First-principles data

[HISS] GaAl2N3 (I-4m2), (100) surface, 6.3 Å film: calculated E_g = 4.10 eV; vs lab value: GaAl2N3 (alloy, P63mc): band gap 4.87 eV (film, optical transmittance and reflectance)
[r2SCAN+D3(BJ)-ATM] wolframite-type ScNbO4 (P2/c): calculated max. energy gap near E_F = 4.003 eV, calculated E_LUMO − E_HOMO = 4.003 eV; vs lab value: optical gap 4.8 eV (from a fit with excitons, not a Tauc plot, at room temperature, by diffuse reflectance, on a powder)
[r²SCAN] B2NP (P-4m2, #115): direction-averaged hole mass m_h (harmonic mean) = 0.308 mₑ
[PBEsol] zirconium sulfide ZrS (P4/nmm, #129), Mg substituting for Zr (Mg_Zr), 25% Mg substitution: density of states N(E) averaged over approximately E_F ± 0.4 eV = 0.354 states/eV per atom
[SevenNet-l3i5 (machine-learned potential)] Hf5AgSn3 (P63/mcm), neutral Hf-on-Ag antisite, 36-atom cell, from the pure elements: defect formation enthalpy ΔH_f = 0.45 eV
[r²SCAN] scandium rhodium silicide ScRh2Si2 (I4/mmm, #139), Ag substituting for Rh (Ag_Rh), substitution level 1/10: substitution energy E_sub = 2.62 eV
[r²SCAN] ZrTa2Ir9 (P4/mmm), neutral Ta vacancy, 24-atom cell: average nearest-neighbor outward relaxation at the defect site = -0.039 Å, maximum host-atom displacement = 0.145 Å
[PBEsol+DMFT] La3TiAlS7 (P63), Si substituting for Al, 1 in 4: maximum dynamically screened moment of a d shell in the paramagnetic state = 1.687 Bohr magnetons, largest instantaneous d-shell magnetic moment = 2.072 Bohr magnetons
[r2SCAN+SOC] CuGeAsSe (R3m), (11-20) surface, 3.9 Å film: calculated smallest direct gap = 1.133 eV
[PBEsol+DMFT] yttrium titanium germanide YTiGe (I4/mmm, #139), (100) surface, 6.0 Å thick layer: maximum dynamically screened moment of a d shell in the paramagnetic state = 0.823 Bohr magnetons, largest instantaneous d-shell magnetic moment = 1.824 Bohr magnetons, m*/m_band = 1.371
[r2SCAN+D3(BJ)] indium aluminum arsenide In5Al2As7 (I-4m2, #119), neutral As vacancy (V_As) (site 3 of 4), supercell size: 28 atoms (remark: doubtful): total magnetization of the cell = 0.481 Bohr magnetons, largest single-site spin moment (m_max) = 0.054 Bohr magnetons
[PBEsol] CaP2N4 (Cc), neutral P-on-N antisite (site 3 of 4), 28-atom cell, from the pure elements: defect formation enthalpy ΔH_f = 3.96 eV
[PBEsol] Hf6NS (P-31c, #163), neutral Kr interstitial defect (Kr_i), 32-atom cell, μ_i = μ_i(pure element): defect formation enthalpy ΔH_f = 6.09 eV
[LDA] magnesium lanthanum yttrium oxide MgLa2YO (P4/mmm, #123), neutral Mg vacancy (V_Mg), 40-atom cell, μ_i = μ_i(pure element) (remark: doubtful: it includes the strain energy of another functional's geometry): defect formation enthalpy ΔH_f = 2.12 eV
[vdW-DF-cx] SrCaIr2Si2 (P4mm): density of states N(E) averaged over approximately E_F ± 0.4 eV = 0.474 states/eV per atom
[r²SCAN] potassium silver fluoride KAgF3 (Pnma, #62): unit-cell parameter a = 6.158 Å, b = 8.536 Å, c-axis lattice parameter = 6.028 Å, D_calc = 4.275 g/cm3, average nearest-neighbour interatomic distance = 2.246 Å, minimum distance between any two atoms = 2.114 Å; vs lab value: a = 6.411, b = 8.26, c = 6.061 Å (orthorhombic distorted perovskite, 2 K, Pnma setting, powder neutron diffraction, on the paper's own axes)
[PET-MAD-S 1.6+D3(BJ) (machine-learned potential)] Hg6S5Te (C2, #5), Cl substituting for S (Cl_S) (site 3 of 3), substitution level 1/15: substitution energy E_sub = -0.20 eV
[SevenNet-l3i5 (machine-learned potential)] YZr3 (P63/mmc): E_f = 0.06 eV per atom
[r2SCAN+rVV10] Heusler GaMnCo2 (Fm-3m, #225), Ir substituting for Ga (Ir_Ga), substitution level 1/8: substitution energy E_sub = 0.45 eV
[PBEsol] ZnGa2Se4 (Fd-3m): mean atomic volume = 21.6 Å^3/atom
[PBEsol] barium iridium oxide Ba2IrO4 (I4/mmm, #139), Lu substituting for Ba (Lu_Ba), substitution level 1/10: density of states N(E) averaged over approximately E_F ± 0.4 eV = 0.433 states/eV per atom
[r²SCAN] Fe4IrAl5 intermetallic (P4/mmm, #123), (110) surface, 8.2 Å thick layer: work function Φ = 4.41 eV
[optPBE-vdW] TaMo10 intermetallic (C2/m, #12) (remark: doubtful: it includes the strain energy of another functional's geometry): E_f = -0.04 eV per atom
[BEEF-vdW] sodium platinum telluride Na2PtTe2 (Cmc2_1, #36), (010) surface, 11.4 Å thick layer: VBM depth below vacuum = 4.61 eV